Y2TaNbO8 (C2) / MACE-MPA-0 (machine-learned potential) / bulk modulus K 141 GPa
TaNbC2 (P-6) / PET-OMat-S (machine-learned potential) / bulk modulus K 246 GPa
SnSi3CGe3 (Pmm2) / GFN1-xTB (tight binding) / bulk modulus K 86 GPa
SnGe (P6$_{3}$mc, hexagonal) / r²SCAN / bulk modulus K 55 GPa
Ag$_{3}$Pt (Pm$\bar{3}$m, cubic) / PBEsol / bulk modulus K 153 GPa
Al$_{4}$In$_{3}$P$_{4}$As$_{3}$ (R3m, rhombohedral) / MACE-MPA-0 (machine-learned potential) / bulk modulus K 75 GPa
In$_{3}$P$_{2}$As (Pmn2$_{1}$, orthorhombic) / GFN1-xTB (tight binding) / bulk modulus K 62 GPa
TiHf$_{2}$N$_{2}$ (R3m, rhombohedral) / SevenNet-0 (machine-learned potential) / bulk modulus K 171 GPa
Ru (Fm-3m) / CHGNet 0.3.0 (machine-learned potential) / bulk modulus K 284 GPa; vs experiment: Ru (P63/mmc): bulk modulus 320.8 GPa (300 K)
Fe$_{2}$TaSc (Fm$\bar{3}$m, cubic) / SevenNet-l3i5 (machine-learned potential) / bulk modulus K 174 GPa
trigonal Ga$_4$S$_2$SeTe (P3m1, no. 156) / LDA / bulk modulus K 33 GPa
CoZrP (F$\bar{4}$3m, cubic) / PBE / bulk modulus K 167 GPa
BiSbSTe$_{2}$ (R3m, rhombohedral) / MACE-MPA-0+D3(BJ) (machine-learned potential) / bulk modulus K 34 GPa
LuScF$_{6}$ (P2/m, monoclinic) / PBE / bulk modulus K 92 GPa
B1 ScN / RPBE+SOC / bulk modulus K 188 GPa; vs experiment: bulk modulus 221 GPa (powder, synchrotron XRD in a diamond anvil cell to 53.9 GPa)
NbLiO$_{3}$ (P4mm, tetragonal) / PBEsol / bulk modulus K 121 GPa; vs experiment: NbLiO3 (trigonal, R3c): bulk modulus 117.38 GPa (single crystal, 298 K, Hill average of single-crystal constants, adiabatic, ultrasonic pulse)